Simulation summary

With DD-r²SCANH with spin-orbit coupling, we obtain for K2W2O7 (space group P21/c) a computed energy gap of 4.9 eV. Calculations on the (112) surface of PdBe3 (space group I4/mmm) with RPBE yield a H adsorption energy (RPBE) of -0.58 eV, an OH adsorption energy (RPBE) of -1.61 eV and a RPBE-calculated ΔE_ads(H) − ΔE_ads(OH) of 1.03 eV. With rev-vdW-DF2, we obtain for alpha-Sb₂Te₃ a mean atomic volume of 33 Å^3/atom. Experimentally, it has a volume of 31.24 Å³/atom (diffraction). Calculations on the (20-1) face of yttrium iridium germanide (Y₂IrGe) (space group P2₁/m) with DFT-r2SCAN yield an E_surf of 1.1 J/m². With G0W0@r²SCAN (with r²SCAN's spin-orbit coupling added), we obtain for Ag₂S₃SeSnZn (space group Cm) a computed minimum direct gap minus fundamental gap from G0W0 with spin-orbit coupling of 0.00 eV. With r²SCAN+rVV10, we obtain for lanthanum gadolinium nitride (LaGdN₂) (space group R-3m) a mean atomic volume of 17 Å^3/atom. With DFT-r2SCAN, we obtain for CGaTa₂ MAX phase a formation energy of -0.6 eV/atom. With r²SCAN+rVV10, we obtain for thallium niobium oxide (Tl₄Nb₄O₁₃) (space group Pmma) a magnetic moment of 0.0 μB/atom. Calculations on AgS₇SiSm₃ (space group P6₃) with DFT-HSE06 (remark: 4f levels left out) yield a computed lowest direct bandgap of 2.82 eV. With r²SCAN+rVV10, we obtain for Ti₃Cu₂ intermetallic (space group I4/mmm) a computed energy gap of 0.0 eV. Calculations on MgP₈S₃₂Sn₇Tl₈ (space group P1) with HSEsol yield a formation energy of -0.5 eV/atom. Calculations on calcium cobalt platinum oxide (Ca₇CoPt₂₄O₄₈) (space group Cmmm) with DFT-HSE06 yield a computed energy gap of 1.1 eV.